Co3Pt2Ni3 [P4mm, #99] by GGA-PBEsol -> DOS within ~0.2 eV of EF 1.163 states/eV per atom, near-EF spin polarization -57.57 %, maximum site-projected spin moment 1.765 Bohr magnetons
ordered ZnTe0.25Se0.75 [P-43m, #215] by PBEsol+D3(BJ) (remark: without LO-TO splitting) -> top zone-centre optical mode 221 cm⁻¹
W3MoSi8 [P2/m], +1.5% biaxial strain in the (010) plane by GGA-PBEsol -> mean atomic volume 13.7 Å^3/atom
Cs3LuCl3Br3 [R3m, #160], pressurized to 0.5 GPa by GGA-PBEsol -> volume strain εV -3.697 %
MgCo7O8 [P3m1, #156], under uniaxial strain of +0.75% in the [0001] direction by GGA-PBE (remark: not the ground state) -> magnetic moment 1.31 μ_B/atom
LaYSc2O6 [Pm, #6] by WC (remark: doubtful: it includes the strain energy of another functional's geometry) -> heat of formation -3.60 eV/atom
SnSSe, sheet by MACE-MPA-0 (machine-learned potential) (remark: without LO-TO splitting) -> top zone-centre optical mode 295 cm⁻¹
YScAlN3 [P3m1, #156] by GGA-PBE (remark: doubtful) -> static dielectric constant ε0 44.0
Hf2TiSe6, ultrathin sheet, uniaxially strained by +2% along a shortest lattice vector, transverse dimensions unchanged by r²SCAN -> mean nearest-neighbor separation 2.617 Å, distance between the outermost atomic planes 3.116 Å, d_min(Hf–first shell) 2.640 Å, longest Hf bond length in the first coordination shell 2.682 Å
CaCdAsI [Pmm2, #25], pressurized to 1 GPa by r²SCAN -> electron effective mass m* 0.22 m_0
SrHgF3 [R3c, #161] by PET-MAD-S 1.6 (machine-learned potential) -> heat of formation -2.80 eV/atom
BaScGeH [P3m1], on the lattice of BaAlGeH by GGA-PBEsol -> electron effective mass m* 1.09 m_0
Sb2Te3 [Pnma, #62] by SevenNet-l3i5+D3(BJ) (machine-learned potential) -> B0 30 GPa [experimental value: Sb2Te3 (R-3m): bulk modulus = 40 GPa (equation of state with B' = 4.0)]
β-NaFeO2-type MgSiN2, (100) in-plane biaxial strain of -1% by SevenNet-0+D3(BJ) (machine-learned potential) -> mean atomic volume 10.5 Å^3/atom
L12 Ag3In by GGA-PBE -> DOS within ~0.2 eV of EF 0.308 states/eV per atom, mean Fermi speed 12.23 10⁵ m/s
Sr3Zr3In2N2 [P-4m2, #115] by GGA-PBEsol -> DOS within ~0.2 eV of EF 0.572 states/eV per atom
Mg2CdZnO4 [C2/m, #12] by MACE-MPA-0 (machine-learned potential) -> mean atomic volume 10.9 Å^3/atom
Cu2ZnSnSe4 [I-42m, #121], (100) in-plane biaxial strain of +1% by GGA-PBE -> computed band gap 0.00 eV [experimental value: unstrained Cu2ZnSnSe4 (I-4): band gap = 1.04 eV]
TaTiN2 [Imm2, #44], ordered, space group Imm2, 75% unlike pairs by GGA-PBE -> DOS within ~0.4 eV of EF 0.583 states/eV per atom, relative energy taking the Imm2 atomic ordering with 62% unlike-species pairs as zero -7.598 meV atom⁻¹
rutile-type MgF2, under uniaxial strain of -0.8% in the [110] direction by GGA-PBE -> static dielectric constant ε0 5.4 [experimental value: unstrained MgF2 (P42/mnm): static permittivity = 5.5]
Zr5VN6 [C2/m, #12] by MACE-MPA-0 (machine-learned potential) -> heat of formation -1.60 eV/atom
InGaSSe [P-6m2, #187], under uniaxial strain of -3% in the [1-100] direction by PBE+D3(BJ) -> average transverse strain 0.788 %
InGaCuO4 [R3m, #160], under uniaxial strain of +0.75% in the [11-20] direction by r²SCAN+D4 -> DOS within ~0.2 eV of EF 0.150 states/eV per atom, near-EF spin polarization -94.44 %, maximum site-projected spin moment 0.673 Bohr magnetons
SnGeSi2O8 [Pm] by GW (G₀W₀@PBE) -> computed Eg^dir 4.526 eV
InGaAl2P4 [R3m, #160], under biaxial strain of -3% in the (0001) plane, other dimensions fixed by GFN1-xTB (tight binding) (remark: without LO-TO splitting) -> top zone-centre optical mode 438 cm⁻¹
In2Ga2SSe3 [P3m1, #156], under uniaxial strain of +0.5% in the [1-100] direction by DFT-LDA -> computed Eg^dir 0.209 eV
ordered NaCl0.75Br0.25 [I4/mmm, #139], (100) in-plane biaxial strain of -0.75% by MACE-MPA-0+D3(BJ) (machine-learned potential) -> strain energy 0.488 meV atom⁻¹, mean in-plane normal stress in the tension-positive convention -0.471 GPa
Cu2TlTe2 [I4/mmm, #139], lattice fixed to that of Cu2TlSe2 by GGA-PBEsol -> ρλ product along [001] 34.48 10⁻¹⁶ Ω m²
NbSiC2 [P3m1, #156], (0001) in-plane biaxial strain of +2% by r²SCAN -> DOS within ~0.2 eV of EF 0.279 states/eV per atom, strain energy 10.88 meV atom⁻¹, mean in-plane normal stress in the tension-positive convention 7.101 GPa
CuTe2Br, ultrathin sheet, lattice fixed to that of CuTe2Cl by GGA-PBEsol -> computed Eg^dir 1.128 eV
Pb3Ge5 [P3m1, #156] by PET-MAD-S 1.6 (machine-learned potential) -> softest optical mode frequency at q = 0 (negative if unstable) 18.13 cm⁻¹
NaCrS2O8 [C2/m, #12] by PBE+U -> heat of formation -2.09 eV/atom